Simulation summary

Formula  Symmetry  Case  Method  Remark  Result  experiment
C7H3F2As  P21/m  -  PET-MAD-S 1.6+D3(BJ) (machine-learned potential)  doubtful: it relaxed to a cell whose proportions differ from the given one's by over 8%  atomic volume 13.5 Å³/atom  -
orthorhombic Pb3Si3Sn2  Amm2  +0.75% biaxial strain in the (001) plane  PBEsol  doubtful: the k-mesh, or the interpolation on it, may be too coarse  N(E) within ~0.2 eV of E_F 0.154 states/eV per atom  -
cubic BRh3Ta  Pm-3m  -  rSCAN  -  N(E) within ~0.2 eV of E_F 1.291 states/eV per atom  -
tetragonal O5PV  P42/mbc  -1% uniaxial strain along [001]  PET-MAD-S 1.6 (machine-learned potential)  -  atomic volume 13.0 Å³/atom  unstrained O5PV (Pnma): volume = 11.87 Å³/atom (diffraction)
rhombohedral SeTe2  R3m  +2.4% biaxial strain in the (0001) plane  M05-2X  -  computed E_g (direct) 2.561 eV  -
orthorhombic Ga2O5Ti  Cmcm  -  LDA  doubtful  hole conductivity effective mass (directional harmonic mean) 1.281 m0  -
YbNi2As2  I4/mmm  +2% biaxial strain in the (100) plane  LDA  -  N(E) within ~0.2 eV of E_F 0.535 states/eV per atom  -
tetragonal Hg3Mg2Te5  I-4m2  -  r²SCAN  -  electron effective mass 0.07 m0  -